{"formula": "CsI (cesium iodide)", "sg": "Fm-3m", "xc": "PBEsol", "remark": "without LO-TO splitting", "highest phonon wavenumber at q = 0 (without LO–TO splitting) [cm⁻¹]": 62, "lab value": "CsI (Pm-3m): highest zone-centre phonon = 63.7 cm⁻¹ (give or take 1.7)"}
{"formula": "double perovskite cesium silver indium bromide", "case": "under 1.5 GPa", "xc": "PBE0", "computed minimum vertical band gap [eV]": 1.841, "lab value": "Cs2AgInBr6 (Fm-3m) at ambient pressure: optical gap = 2.36 eV (powder, diffuse reflectance)"}
{"formula": "PbSnO3 (lead metastannate)", "sg": "Pm-3m", "case": "lattice parameters set to PbTiO3 values", "xc": "PBEsol", "polycrystalline shear modulus in the Voigt-Reuss-Hill approximation [GPa]": 117.5, "polycrystalline Young's modulus (Hill) [GPa]": 308.1, "stiffness matrix element C11 [GPa]": 486.1, "stiffness matrix element C12 [GPa]": 164.9, "stiffness matrix element C44 [GPa]": 95.13}
{"formula": "InSe (indium monoselenide)", "sg": "I4/mcm", "case": "lattice parameters set to InTe values", "xc": "PBEsol", "remark": "without LO-TO splitting", "highest phonon wavenumber at q = 0 (without LO–TO splitting) [cm⁻¹]": 215, "lab value": "unstrained InSe (γ (3R), R3m): highest zone-centre phonon = 225 cm⁻¹ (single crystal, A1 nonpolar mode, Raman scattering)"}
{"formula": "LaMnSi2", "sg": "Cmcm", "case": "+1.2% biaxial strain parallel to (100)", "xc": "LAK", "D(E) averaged from about 0.2 eV below to about 0.2 eV above E_F [states/eV per atom]": 0.454, "spin polarization near the Fermi level [%]": -16.51, "largest local magnetic moment (spin contribution) [Bohr magnetons]": 3.445, "lab value": "unstrained LaMnSi2 (TbFeSi2 type, Cmcm): ordered moment = 2.07 μB (for Mn, neutron diffraction)"}
{"formula": "MgZnO2", "sg": "Pmc21", "xc": "HSE06@PBE", "computed minimum vertical band gap [eV]": 3.731, "lab value": "MgZnO2 (alloy, P63mc): band gap = 4.5 eV (film)"}
{"formula": "BeZn3Te4", "sg": "P3m1", "case": "applied [1-100]–[0001] shear of +5.4%", "xc": "r2SCAN", "lowest Γ-point phonon frequency excluding acoustic modes (imaginary reported as negative) [cm⁻¹]": 36.12}
{"formula": "hcp palladium", "sg": "P63/mmc", "case": "applied [1-100]–[0001] shear of +4.5%", "xc": "PBEsol", "computed band gap [eV]": 0.00, "lab value": "unstrained Pd (phase not stated): band gap = 0 eV (a metal, no gap)"}
{"formula": "AlBN2", "sg": "R3m", "case": "+1% biaxial strain parallel to (0001)", "xc": "HSE06@PBE", "computed band gap [eV]": 4.57}
{"formula": "Lu2Pd2Cd", "sg": "P4/mbm", "xc": "PET-OMat-S (machine-learned potential)", "mean atomic volume [A^3/atom]": 21.2}
{"formula": "RuNi", "sg": "P3m1", "xc": "PBEsol", "density ρ [g/cc]": 11.00, "average distance from each atom to its closest neighbor [Å]": 2.511, "cell length a [Å]": 2.623, "lattice parameter c [Å]": 16.19, "⟨d⟩ from the Ni site to its 12 NNs [Å]": 2.568}
{"formula": "NiCoAl2", "sg": "P4/mmm", "xc": "PBE", "D(E) averaged from about 0.2 eV below to about 0.2 eV above E_F [states/eV per atom]": 0.462, "mean Fermi speed [10⁵ m/s]": 4.883, "spin polarization near the Fermi level [%]": 19.28, "largest local magnetic moment (spin contribution) [Bohr magnetons]": 0.520}